HSE06@PBE gives CsCl-type cesium auride [Pm-3m] (at 2 gigapascals) a calculated direct band gap of 1.448 eV. GLLB-SC predicts that α-calcium fluoride has a calculated direct band gap of 13.29 eV. In the lab, CaF2 (Fm-3m) shows a smallest direct gap of 11.7 eV (fluorite, single crystal, Γ15-Γ1 interband transition, above exciton peak, reflection spectra). GW (G0W0@PBE) predicts that rock-salt strontium telluride (biaxially strained by -3.6% in the (111) plane, cell otherwise fixed) has a calculated direct band gap of 3.230 eV. In the lab, unstrained SrTe (Fm-3m) shows a smallest direct gap of 3.6 eV (optical spectroscopy). HSE06 gives 4H-zinc sulfide a calculated direct band gap of 3.440 eV. In experiments on it, the band gap is 3.85 eV (4H).